We ran HSE on orthorhombic indium(II) selenide (InSe) (space group No. 58) and found that its computed band gap is 1.58 eV. Experimentally, InSe (phase not stated) has a band gap of 1.3 eV (300 K). We ran rev-vdW-DF2 on trigonal TlLiO (space group No. 156) and found that its net magnetic moment is 0.00 μB/atom. When monoclinic CsAs2F7 (space group No. 12) is calculated with r²SCAN, the density is 3.75 g/cm³, the energy above competing phases is 20 meV/atom and the cohesive energy is 3.71 eV/atom. We ran r2SCAN+rVV10 on hexagonal BiPbNaCl6 (space group No. 174) and found that its computed least direct gap is 2.84 eV. When monoclinic CoCrO5As (space group No. 15) is calculated with r2SCAN+U, the largest atomic moment is 2.62 μB, the magnetisation is 0.00 T and the lead of parallel spins over the best other order is -11.4 meV per magnetic atom. When KAuO2 (space group Cmcm) is calculated with GGA-PBE, the volume is 20.6 Å³/atom. In the lab, KAuO2 (Pmmm) shows a volume of 15.75 Å³/atom (diffraction). We ran GGA-PBE on Ba4PtBi2 (space group I-42d) and found that its volume is 40.6 Å³/atom. When orthorhombic cadmium dihydroxide (Cd(OH)2) (space group No. 36) is calculated with r2SCAN+rVV10, the density is 5.11 g/cm³, the energy above competing phases is 25 meV/atom and the cohesive energy is 3.50 eV/atom. Measurements on Cd(OH)2 (trigonal, P-3m1) find a density of 4790 kg/m³ (288 K). We ran r²SCAN on orthorhombic Al3RhSc2 (space group No. 63) and found that its formation energy is -0.79 eV/atom. When cubic CeCs2I6 (space group No. 225) is calculated with r2SCAN+rVV10, the volume is 45.8 Å³/atom. We ran r²SCAN on Na5Ni3O8 (space group C2/m) and found that its density is 4.39 g/cm³, its energy above competing phases is 36 meV/atom and its cohesive energy is 3.98 eV/atom. We ran r2SCAN+U on triclinic Cr3Ga2O8 (space group No. 1) and found that its largest atomic moment is 2.31 μB, its magnetisation is 0.73 T and its lead of parallel spins over the best other order is 12.4 meV per magnetic atom.